DFT results

| Crystal | Space group | Theory | Formation energy from the elements [eV atom⁻¹] | observed |
|---|---|---|---|---|
| fluorite-type LaH₂ | Fm3̄m | r2SCAN0 | -0.82 | formation enthalpy -207.5 kJ/mol, or -0.7169 eV/atom |